Compound & Space group & lab value & Theory & Formation energy from the elements [eV per atom] \\
\hline
zinc-blende gallium antimonide & - & formation enthalpy = -41.8 kJ/mol, or -0.217 eV/atom (298 K) & r²SCAN+D3 & -0.2 \\
GdRh & Pm-3m & formation enthalpy = -140 kJ/mol (298 K, high temperature calorimetry) & B3LYP & -1.0 \\
hP12-tungsten diboride & - & - & optB88-vdW & -0.3 \\
beryllium hexaaluminate & P2$_{1}$/c & BeAl6O10 (phase not stated): formation enthalpy = -1344.9 kcal/mol (298 K) & HSEsol & -3.2 \\
wurtzite-stannite Cu2CdGeS4 & Pmn21 & - & PBE0 & -0.5 \\
alpha-Cd3P2 & P42/nmc & formation enthalpy = -100.9 kJ/mol, or -0.20909 eV/atom (298 K) & rVV10 & 0.0 \\
matlockite-type barium fluorochloride & - & - & DFT (PBEsol) & -3.3 \\
thorium oxyselenide & P4/nmm & - & HSE06 hybrid DFT & -3.1 \\
orthorhombic perovskite NaOsO$_{3}$ & - & - & r²SCAN+rVV10 & -1.5 \\
Cu2SnS3 & Cc & formation enthalpy = -264 kJ/mol (from its formation enthalpy from sulphides) & vdW-DF3-opt2 & -0.4 \\
LaNi & Cmcm & formation enthalpy = -49.6 kJ/mol, or -0.257 eV/atom (CrB type) & HSE06+D3 & -0.3 \\
antifluorite sodium oxide & - & formation enthalpy = -99 kcal/mol (298 K) & HSE06 hybrid DFT & -1.2 \\